Simulation summary

Crystal, Space group, System, Theory, Remark, Volume [Å³ per atom], experiment
AgKCsSb, P21/m, -, MACE-MPA-0 (machine-learned potential), -, 39.2, -
AlZnCuNi, F-43m, -, mBEEF, -, 12.1, -
RhCdTlBr6, P312, -, r2SCAN, -, 32.7, -
SnCd3S3Te, R3m, -, r2SCAN+rVV10, -, 27.8, -
RuNi2Cu, P-6m2, -0.5% biaxial strain in the (11-20) plane, HSE06, -, 11.6, -
ordered AlAs0.8Sb0.2, I-4m2, +1% uniaxial strain along [001], r2SCAN, -, 24.2, -
ScInSe2, P63/mmc, +2% biaxial strain in the (0001) plane, B1WC, -, 25.0, -
PdCrHf2, Fm-3m, -, PET-OMat-S (machine-learned potential), -, 17.2, -
TeO2, C2, -3% biaxial strain in the (100) plane, PET-OMAD-S+D3(BJ) (machine-learned potential), doubtful: it relaxed to a cell whose proportions differ from the given one's by over 8%, 13.7, unstrained TeO2 (P41212): volume 14.70 Å³/atom (diffraction)
Ba4SiGeTe8, Pm, -, r2SCAN, -, 38.6, -
Sn3Ti4Y4Ge, I4mm, -, HSE06, doubtful, 23.3, -
Cd3STe2, P3m1, -, Stillinger-Weber (force field), -, 30.7, -
PdMg5, P4/mmm, -, HSE06, -, 20.5, -
Mg5HgS4Te2, R3, -, PET-MAD-S 1.6+D3(BJ) (machine-learned potential), -, 26.1, -
rutile SnO2, P42/mnm, -, MACE-MPA-0+D3(BJ) (machine-learned potential), -, 12.3, volume 11.92 Å³/atom (diffraction)
Lu4Al3N7, R3m, -, r2SCAN, -, 11.2, -
In4BaGe2Si, P4/mmm, -, r2SCAN, -, 26.4, -
ordered GaP0.6Sb0.4, I-4m2, -, PET-OMat-S (machine-learned potential), -, 24.3, -
BeNaAs, P-6m2, -, PBEsol, -, 18.9, BeNaAs (P63/mmc): volume 18.85 Å³/atom (diffraction)
RuTaAs, F-43m, +1.5% biaxial strain in the (111) plane, PET-OMat-S (machine-learned potential), -, 18.0, -
NbB, Pnma, -, r2SCAN, -, 11.4, NbB (Cmcm): volume 11.39 Å³/atom (diffraction)
ZrHfMgCaN4, P2/m, -, HSE06, -, 12.3, -
Ga2In2As3Sb, Cmm2, -, SG4, -, 26.7, -
W, Im-3m, +0.75% uniaxial strain along [110], PET-MAD-S 1.6 (machine-learned potential), -, 16.0, "unstrained W (Im-3m): volume 15.85 Å³/atom (298 K, diffraction)"